First-principles data

Sn4Ag2Co (C2/m, #12) (on the lattice of PdAg2Sn4) was studied in PET-OMat-S (machine-learned potential), where its shear modulus (Hill average) equals 21.67 GPa, its Young's modulus (Hill average) equals 56.21 GPa, its Poisson's ratio (Hill average) equals 0.297, its longitudinal speed of sound in a polycrystal equals 3.129 km/s, its transverse speed of sound in a polycrystal equals 1.683 km/s and its elastic Debye temperature equals 196.0 K. Bi4TiZr3 (P3m1, #156) was studied in DFT (PBEsol), where its elastic constant C33 equals 122.9 GPa, its elastic constant C44 equals 85.10 GPa, its Poisson's ratio (Hill average) equals 0.315, its longitudinal speed of sound in a polycrystal equals 3.821 km/s, its transverse speed of sound in a polycrystal equals 1.985 km/s and its elastic Debye temperature equals 225.7 K. Within DFT (PBEsol), Pd6TaMg (P4/mmm, #123) is found to have an elastic constant C33 of 240.6 GPa, an elastic constant C44 of 110.9 GPa, a Poisson's ratio (Hill average) of 0.307, a longitudinal speed of sound in a polycrystal of 4.983 km/s, a transverse speed of sound in a polycrystal of 2.632 km/s and an elastic Debye temperature of 355.9 K. Within optPBE-vdW, Mn2Al (I4/mmm) (remark: without LO-TO splitting) is found to have a top optical phonon of 368 cm⁻¹. Nb6TaZr (Amm2, #38) was studied in WC, where its density of states within about 0.2 eV of the Fermi level equals 1.549 states/eV per atom. PuGe3 (Pm-3m) was studied in DFT (PBEsol) (remark: not the ground state), where its energy of formation equals -0.53 eV per atom. Within DFT (PBEsol), GaCuMn2N (P4/mmm, #123) (remark: not the ground state) is found to have a density of states within about 0.2 eV of the Fermi level of 0.553 states/eV per atom, a spin polarisation near the Fermi level of -17.80 % and a largest spin moment on one atom of 1.747 μB. Within MACE-MPA-0 (machine-learned potential), ZnCuY4 (P4/mmm, #123) is found to have a lowest optical phonon at the zone centre (negative if imaginary) of 57.90 cm⁻¹. Within rMS-RPBEl, KCsSe (P4/nmm, #129) (on the lattice of CsTlSe) is found to have a calculated smallest direct gap of 2.648 eV. Within DFT (PBEsol), BiNiBa4O8 (Cmmm, #65) (+1.5% uniaxial strain along [001]) is found to have a volume of 15.8 Å³ per atom. ZnHg2PbTe4 (R3m, #160) was studied in SOGGA, where its volume equals 34.8 Å³ per atom. Within HSE06 hybrid DFT, full-Heusler SnNi2Hf is found to have a bulk modulus of 167 GPa. Cu6Si2O7 (P2/c) was studied in optB88-vdW, where its hole mass (harmonic mean over directions) equals 2.670 m_e. Within DFT (PBEsol), Zn2CaO3 (P3m1, #156) is found to have an energy of formation of -1.87 eV per atom. Within DFT-LDA, Al2CuPt (Cmme, #67) is found to have a density of states within about 0.2 eV of the Fermi level of 0.206 states/eV per atom. MoV2O8 (Cmm2, #35) (+1% biaxial strain in the (010) plane) was studied in DFT (PBEsol), where its calculated band gap equals 0.73 eV. Nb3CuFe2 (P4/mmm) was studied in SevenNet-l3i5 (machine-learned potential) (remark: doubtful: it relaxed to a cell whose proportions differ from the given one's by over 8%; without LO-TO splitting), where its top optical phonon equals 177 cm⁻¹. NiAgPd2Al2 (P3m1) was studied in MACE-MPA-0 (machine-learned potential), where its energy of formation equals -0.54 eV per atom. A nanosheet of NpSO5 (+1.2% biaxial strain in its plane) was studied in DFT (PBEsol), where its largest spin moment on one atom equals 0.768 μB, its energy relative to the unstrained cell equals 1.223 meV/atom and its mean in-plane stress, positive in tension equals 0.557 N/m. PdMn (P4/mmm, #123) (at 3 GPa) was studied in WC (remark: not the ground state; doubtful: the average over energy may be far from the value at the Fermi level itself, and can even change the other way), where its density of states within about 0.2 eV of the Fermi level equals 0.442 states/eV per atom. AlCo3Mo2 (Cmmm, #65) was studied in DFT (PBEsol), where its volume equals 12.2 Å³ per atom. HgSiSbAs (I212121, #24) was studied in PET-MAD-S 1.6 (machine-learned potential) (remark: without LO-TO splitting), where its top optical phonon equals 358 cm⁻¹. CsLi2ICl2 (I-42m, #121) was studied in DFT (PBEsol) (remark: doubtful), where its hole mass (harmonic mean over directions) equals 3.593 m_e. Within r2SCAN meta-GGA, triclinic WCuO4 (P-1, #2) (+3% uniaxial strain along [001], other dimensions held) is found to have a calculated band gap of 0.00 eV. In experiments on unstrained WCuO4 (triclinic, wolframite-related, P-1), the band gap is 2.3 eV (300 K, optical absorption).